Rb4PCl [P-6m2] (fixed Cs4PCl cell) was studied in optB86b-vdW (remark: doubtful), where its N(E) within ~0.2 eV of EF equals 0.073 states/eV per atom.
Within PBEsol, ZrSi7C4Ge4 [P3m1] is found to have a density of 4.393 g/cm3, a mean nearest-neighbor separation of 2.077 angstrom, a lattice parameter a of 3.231 angstrom, a lattice parameter c of 26.19 angstrom and an average distance from the Zr site to its 10 nearest neighbors of 3.055 angstrom.
Sr3HfRuO7 [I4mm] ((001) in-plane biaxial strain of +0.8%) was studied in MACE-MPA-0 (machine-learned potential), where its atomic volume equals 14 A^3/atom.
Within CHGNet 0.3.0 (machine-learned potential), Heusler LiAg2In [Fm-3m] (remark: without LO-TO splitting) is found to have a highest-frequency Γ mode without LO–TO splitting of 192 cm⁻¹.
Within r2SCAN+rVV10, awaruite (Ni3Fe) (under uniaxial strain of +1% in the [001] direction) is found to have a magnetic moment per atom of 1.3 μB per atom. As measured, unstrained Ni3Fe (Cu3Au type, Pm-3m) has a saturation moment per atom of 1.2 μB (0 K, ordered state).
Within PBE, alpha-trisilicon tetranitride [P31c] (under uniaxial strain of +1.6% in the [11-20] direction) is found to have an atomic volume of 11 A^3/atom. Experiment gives unstrained Si3N4 (P31c) a volume of 10.49 Å³/atom (diffraction).
Within PBEsol, Ga7BP8 [Pm] is found to have a K0 of 91 GPa.
Within PBEsol, a nanosheet of molybdenum(IV) telluride (uniaxial strain of +1.2% parallel to the shortest primitive vector) is found to have an ionization potential (IP) of 5.0 eV.
Within PET-OMAD-S (machine-learned potential), YSi2 [P6/mmm] (+1% biaxial strain in the (0001) plane) is found to have an atomic volume of 19 A^3/atom. Experimentally, unstrained YSi2 (P6/mmm) has a volume of 17.53 Å³/atom (diffraction).
CoPt2Ni [Pmmm] ((001) in-plane biaxial strain of -1.5%) was studied in PBEsol, where its calculated VBM–CBM gap equals 0.0 eV.
Within EAM (force field), CoAg2Cu [R3m] (under uniaxial strain of -3% in the [0001] direction) is found to have a strain energy of 6.700 meV/atom and a σ_uniaxial (tensile > 0) of -4.929 GPa.
Within PBEsol, L12 Pt3Ga [Pm-3m] is found to have a lattice parameter a of 3.889 angstrom, a density of 18.49 g/cm3, a mean nearest-neighbor separation of 2.750 angstrom, a minimum distance from Ga to its nearest neighbors of 2.750 angstrom and a distance from Ga to its farthest first-shell neighbor of 2.750 angstrom. As measured, it has a = 3.892 Å (γ', AuCu3 type).
Zn4S3Se [P3m1] was studied in PBEsol, where its electron effective mass m* equals 0.15 mₑ.
Within rSCAN, InB7N8 [Amm2] is found to have a calculated direct band gap of 1.085 eV.
Mo6SbS8 [R-3] ((0001) in-plane biaxial strain of +4.5%) was studied in PBEsol, where its N(E) within ~0.4 eV of EF equals 0.490 states/eV per atom, its strain energy equals 29.26 meV/atom and its average in-plane stress (tensile positive) equals 5.253 GPa.
A nanosheet of GeSb2Se4 was studied in LDA, where its calculated VBM–CBM gap equals 0.0 eV.
hexagonal lanthanum oxysulphide ((11-20) in-plane biaxial strain of -1.2%) was studied in LDA, where its average in-plane stress (tensile positive) equals -2.251 GPa.
Within PBE, Ga2PAs [P3m1] ((10-10) in-plane biaxial strain of -3%) is found to have an atomic volume of 22 A^3/atom.
GaAlN2 [P3m1] was studied in HSE06@PBE, where its calculated VBM–CBM gap equals 3.8 eV.
PbGe15 [P3m1] was studied in PBEsol, where its calculated VBM–CBM gap equals 0.0 eV.
Within LDA, Ge4SSeTe2 [C2/m] (at 2 GPa) is found to have an atomic volume of 22 A^3/atom.
TiSSe [P3m1] (fixed SnSSe cell) was studied in PBE+D3(BJ), where its mean nearest-neighbor separation equals 2.531 angstrom and its average distance from the Ti site to its 6 nearest neighbors equals 2.560 angstrom.
KMnBi [P4/nmm] was studied in r2SCAN+rVV10, where its atomic volume equals 31 A^3/atom.
AgCu4Al5 [C2/m] was studied in PET-OMat-S (machine-learned potential), where its lowest zone-centre optic mode frequency (negative when imaginary) equals 86.57 cm⁻¹.